Task: estimate the GGA-PBEsol result for trigonal ZnSiN2 (space group No. 156).
Answer: compression modulus 182 GPa

Q: What does MACE-MPA-0 (machine-learned potential) give for Nb3CO2 (space group P-3m1)?
A: The compression modulus is 239 GPa.

Task: estimate the PBE+D3(BJ) result for In2GaAl2As5 (space group R3m) (-3% biaxial strain in the (11-20) plane, other dimensions held).
Answer: elastic strain energy 22.98 meV per atom and half-trace of the in-plane stress tensor (compression negative) -5.174 GPa

Q: What does GGA-PBEsol give for rhombohedral ordered Ga0.5Al0.5 (space group No. 166) (sheared by +4.5% between the [1-100] and [0001] axes)?
A: The calculated bandgap energy is 0.00 eV.

Task: estimate the GGA-PBE result for orthorhombic Ni2Ge (+1% biaxial strain parallel to (100)).
Answer: maximum first-shell bond length around nickel 2.818 Å and lattice strain Δd/d0 of the (100) planes -1.275 %

Task: estimate the GGA-PBE result for hexagonal AlW3C2 (space group No. 194).
Answer: calculated bandgap energy 0.00 eV

Q: What does r²SCAN give for monoclinic SnHfCd4O8 (space group No. 10) (at a pressure of 2.5 GPa)?
A: The a is 5.554 Å, the lattice parameter b is 3.196 Å, the cell length c is 9.999 Å, the mass per unit volume is 8.187 g/cm^3, the average nearest-neighbor distance is 2.126 Å and the shortest Cd–X distance (X in the first shell) is 2.244 Å.

Task: estimate the GGA-PBEsol result for FeSi-type RuGe (-1% biaxial strain parallel to (111)).
Answer: elastic strain energy 3.666 meV per atom and half-trace of the in-plane stress tensor (compression negative) -4.135 GPa

Task: estimate the EAM (force field) result for CoAg (space group Pmmn) (remark: doubtful: it relaxed to a cell whose proportions differ from the given one's by over 8%).
Answer: volume per atom 14.3 Å3/atom

Task: estimate the GGA-PBE result for orthorhombic LuLaO3 (space group No. 62) (remark: doubtful: the k-points may have missed a band edge, or a crossing of bands).
Answer: calculated bandgap energy 4.52 eV
In experiments on it, the optical gap is 5.6 eV (at an unstated temperature, on a single crystal).

Task: estimate the optB88-vdW result for NbSbF (space group R3m).
Answer: volume per atom 19.7 Å3/atom

Q: What does r²SCAN give for orthorhombic TiNiGePb (space group No. 31)?
A: The N(E) within ~0.2 eV of EF is 0.375 states/eV per atom.

Q: What does LDA give for monoclinic ordered In0.375Ga0.625N (space group No. 6)?
A: The hole conductivity effective mass (directional harmonic mean) is 0.287 mₑ.

Task: estimate the GLLB-SC result for monoclinic Ti2ZrGeO8 (space group No. 3) (uniaxial strain ∥ [010]: -1.5%).
Answer: effective mass of electrons 1.63 mₑ

Task: estimate the PET-OMat-S (machine-learned potential) result for tetragonal Co2RuIr (space group No. 123).
Answer: ΔEf 0.09 eV per atom

Q: What does rVV10 give for rhombohedral Hf3Si4C3Ge4 (space group No. 160)?
A: The ΔEf is 0.22 eV per atom.

Task: estimate the r2SCAN+D3(BJ) result for trigonal La2S2Se (space group No. 164) (remark: doubtful: it includes the strain energy of another functional's geometry).
Answer: ΔEf -1.94 eV per atom

Task: estimate the r²SCAN result for TiTaAl4 (space group Imma).
Answer: N(E) within ~0.4 eV of EF 0.441 states/eV per atom

Q: What does rigid-ion Morse (force field) give for cubic SrTiO3 (space group Pm-3m) (-1.5% biaxial strain in the (111) plane)?
A: The elastic strain energy is 6.674 meV per atom and the half-trace of the in-plane stress tensor (compression negative) is -6.063 GPa.

Q: What does SevenNet-0 (machine-learned potential) give for quartz-type GeO2 (uniaxial strain ∥ [1-100]: -0.75%)?
A: The elastic strain energy is 0.123 meV per atom and the uniaxial stress σ (positive in tension) is -0.370 GPa.

Task: estimate the GFN1-xTB (tight binding) result for orthorhombic W3NbS8 (space group No. 25).
Answer: volume per atom 16.9 Å3/atom

Q: What does GGA-PBEsol give for GeHf2N4 (space group R3m)?
A: The mass per unit volume is 9.520 g/cm^3, the average nearest-neighbor distance is 1.969 Å, the a is 6.330 Å, the cell length c is 14.64 Å and the mean distance between the Hf site and its first-shell neighbors is 2.147 Å.

Task: estimate the WC result for tetragonal Pd3Fe2Mn (space group No. 123) (sheared by +3% between the [001] and [100] axes).
Answer: net spin moment 1.83 Bohr magnetons per atom

Q: What does PET-OMAD-S+D3(BJ) (machine-learned potential) give for monoclinic CrWO6 (space group No. 6)?
A: The volume per atom is 14.5 Å3/atom.